Q: What does r2SCAN+rVV10 give for NbMnIrAl in No. 216?
A: The volume is 14 Å³/atom.

Q: What does MEAM (force field) give for Fe$_{2}$CoNi$_{9}$ in No. 123?
A: The volume is 11 Å³/atom.

Q: What does PET-MAD-S 1.6 (machine-learned potential) give for YSc2Pd3 in P4/mmm (+1.6% biaxial strain in the (001) plane)?
A: The volume is 19 Å³/atom.

Q: What does DFT-HSE06 give for MgZrAu in P-62m?
A: The volume is 20 Å³/atom.

Task: estimate the PET-OMAD-S (machine-learned potential) result for ordered Si$_{0.4}$Ge$_{0.6}$ in No. 160 (at 6 GPa).
Answer: volume 20 Å³/atom

Q: What does DFT-HSE06 give for ordered Hf$_{0.5}$Ti$_{0.5}$SnS$_{4}$ in No. 12 (+2.4% isotropic strain within the (001) plane)?
A: The volume is 23 Å³/atom.

Q: What does HSE12s give for ordered Sr$_{0.5}$Ca$_{1.5}$RhAgN in No. 69?
A: The volume is 20 Å³/atom.

Task: estimate the DFT-r2SCAN result for CdMgTiSe$_{4}$ in No. 82.
Answer: volume 28 Å³/atom

Q: What does GFN1-xTB (tight binding) give for ordered Cu$_{2}$Cd$_{0.5}$Hg$_{0.5}$Br$_{4}$ in No. 38?
A: The volume is 28 Å³/atom.

Q: What does DFT-r2SCAN give for Pt$_{7}$Pd in No. 225 (+0.75% isotropic strain within the (001) plane)?
A: The volume is 15 Å³/atom.

Task: estimate the PET-OMat-S (machine-learned potential) result for LaCe$_{2}$In$_{2}$ in No. 44 (-1.6% [100] uniaxial strain).
Answer: volume 30 Å³/atom

Task: estimate the DFT-PBEsol result for Ba$_{3}$GeSe$_{4}$ in No. 123.
Answer: volume 32 Å³/atom

Task: estimate the DFT-HSE06 result for gallium orthovanadate in No. 63.
Answer: volume 12 Å³/atom

Task: estimate the PET-OMat-S+D3(BJ) (machine-learned potential) result for titanite-type CaGe$_{2}$O$_{5}$ in No. 15.
Answer: volume 12 Å³/atom
In the lab, CaGe2O5 (P1) shows a volume of 11.28 Å³/atom (diffraction).

Task: estimate the DFT-r2SCAN result for LaAuS$_{2}$ in No. 7.
Answer: volume 28 Å³/atom

Task: estimate the rev-vdW-DF2 result for PbGe2Cl6 in C2/m.
Answer: volume 32 Å³/atom

Task: estimate the DFT-r2SCAN result for NiAs-type niobium(II) sulfide in No. 194 (-0.75% [11$\bar{2}$0] uniaxial strain).
Answer: volume 16 Å³/atom
In experiments on unstrained NbS (P63/mmc), the volume is 15.42 Å³/atom (diffraction).

Task: estimate the SevenNet-0 (machine-learned potential) result for Co$_{8}$Fe$_{4}$GaSi$_{3}$ in No. 221.
Answer: volume 11 Å³/atom

Q: What does rev-vdW-DF2 give for ordered Hf$_{0.5}$Ti$_{0.5}$S$_{2}$ in No. 12?
A: The volume is 20 Å³/atom.

Q: What does DFT-PBEsol give for ε-titanium(II) oxide (+0.75% isotropic strain within the (0001) plane)?
A: The volume is 10 Å³/atom.
When unstrained TiO (Fm-3m) is measured, the volume is 9.89 Å³/atom (diffraction).

Q: What does DFT (LDA) give for SnTe$_{3}$ in No. 63 (remark: doubtful: it relaxed to a cell whose proportions differ from the given one's by over 8%)?
A: The volume is 30 Å³/atom.

Q: What does DFT-PBEsol give for Y$_{4}$PdPtAl$_{2}$ in No. 25?
A: The volume is 23 Å³/atom.

Task: estimate the SevenNet-0 (machine-learned potential) result for Zn9Mn3Y in C2/m (remark: not the ground state).
Answer: volume 15 Å³/atom

Task: estimate the DFT-r2SCAN result for InGa$_{3}$N$_{3}$Sb in No. 8.
Answer: volume 19 Å³/atom